Task: estimate the GGA-PBEsol result for a (010) slab of Zn2MgO3 in Imm2 (9.7-Å-thick slab).
Answer: mean nearest-neighbour distance 1.923 Å, film thickness (nucleus to nucleus) 8.011 Å and shortest interatomic distance 1.853 Å

Q: What does MACE-MPA-0 (machine-learned potential) give for a (001) slab of face-centered tetragonal indium (4.3-Å-thick slab) (remark: doubtful)?
A: The surface energy per unit area is 0.41 J m-2.
As measured, In (I4/mmm) has a mean surface energy of 0.674 J/m² (high temperature, near melting point).

Q: What does HSE06@PBE give for Zn2SeTe in P3m1?
A: The theoretical lowest direct band-gap energy E_dir is 1.230 eV.
In the lab, ZnSe0.5Te0.5 (alloy, F-43m) shows a band gap of 2.3 eV.

Q: What does GGA-PBE give for the (11-20) surface of TaNbN2 in P-6m2 (5.8 Å film)?
A: The electron work function is 4.24 eV.

Q: What does HSE06@PBE give for a (11-20) slab of ZnCdTe2 in P3m1 (9.0-Å-thick slab)?
A: The valence band maximum below the vacuum level is 5.87 eV.

Q: What does r²SCAN give for a (10-10) slab of ReNbSi in P-62m (17.7-Å-thick slab) (remark: doubtful: it includes the strain energy of another functional's geometry)?
A: The surface energy per unit area is 2.69 J m-2.

Task: estimate the rev-vdW-DF2 result for an isolated sheet of MnP2SnS6 in C2 (1-layer-thick film).
Answer: E_f -0.38 eV atom⁻¹

Task: estimate the r²SCAN result for CrAgP2Se6 in C2.
Answer: largest atomic spin magnetic moment 3.079 μ_B

Q: What does GGA-PBE give for a (010) slab of W2NbTaO8 in Cmm2 (10.5-Å-thick slab)?
A: The electron work function is 4.40 eV.

Q: What does LDA give for a sheet of beta-GaSe in P63/mmc (2 layers)?
A: The CBM depth below vacuum is 4.09 eV.
In the lab, GaSe (phase not stated) shows an electron affinity of 3.35 eV.

Task: estimate the GGA-PBEsol result for SnGeSb2 in I-42d.
Answer: a-axis length 8.126 Å, lattice constant c 6.184 Å, ρ_calc 7.073 g/cm³, mean nearest-neighbour distance 2.935 Å and shortest interatomic distance 2.893 Å

Task: estimate the RPBE+D3 result for cubic barium stannate.
Answer: VRH shear modulus G 86.53 GPa, Young's modulus E in the Hill approximation 211.4 GPa, elastic stiffness constant C11 239.5 GPa, elastic stiffness constant C12 69.85 GPa, elastic stiffness constant C44 87.69 GPa and Poisson's ratio from the Hill-averaged bulk and shear moduli 0.221
In the lab, it shows a shear modulus of 99.9 GPa (cubic, ceramic), a Young's modulus of 244 GPa (cubic, ceramic, 298 K, about 95% dense) and a Poisson's ratio of 0.221 (polycrystal, 95% dense, ultrasonic pulse-echo).